L10 FeNi was studied in CHGNet 0.3.0 (machine-learned potential), where its volume equals 11.2 Å³/atom. When it is measured, the volume is 11.49 Å³/atom (diffraction).
Within PET-OMat-S (machine-learned potential), Co4Fe [C2/m] is found to have a volume of 11.0 Å³/atom.
Within PET-OMAD-S (machine-learned potential), SnPb2CGe2 [C2] is found to have a volume of 25.7 Å³/atom.
Br3ClCs6O [R-3c] was studied in DFT (PBEsol), where its volume equals 40.5 Å³/atom.
fcc Ti was studied in DFT (PBE), where its volume equals 17.3 Å³/atom. In experiments on Ti (P63/mmc), the volume is 17.66 Å³/atom (diffraction).
CdI2-type Te2Ti was studied in PBE+D3(BJ), where its volume equals 25.0 Å³/atom. When it is measured, the volume is 26.76 Å³/atom (diffraction).
Within DFT (PBE), TaNb2C3 [P-3m1] is found to have a volume of 11.2 Å³/atom.
Within DFT-LDA, AlMg [R-3m] is found to have a volume of 18.6 Å³/atom.
As2CdSn [R-3m] was studied in PET-OMAD-S (machine-learned potential), where its volume equals 22.3 Å³/atom.
Within rigid-ion Morse (force field), BaSrZrSnO6 [I4/mmm] is found to have a volume of 14.2 Å³/atom.
Pb4SnTe5 [C2/m] was studied in DFT (PBEsol), where its volume equals 33.0 Å³/atom.
Cu2NbTi [P4mm] was studied in DFT (PBEsol), where its volume equals 14.2 Å³/atom.
SSeZr [C2/m] was studied in PET-MAD-S 1.6+D3(BJ) (machine-learned potential), where its volume equals 24.3 Å³/atom.
Within DFT-LDA, zinc-blende ZnS [F-43m] is found to have a volume of 18.5 Å³/atom. In the lab, it shows a volume of 19.09 Å³/atom (diffraction).
Within r2SCAN meta-GGA, AlAs2Ga2In3P4 [Cm] is found to have a volume of 23.7 Å³/atom.
Within SevenNet-0 (machine-learned potential), Cd2P4Sb2Zn [P-42m] is found to have a volume of 25.8 Å³/atom.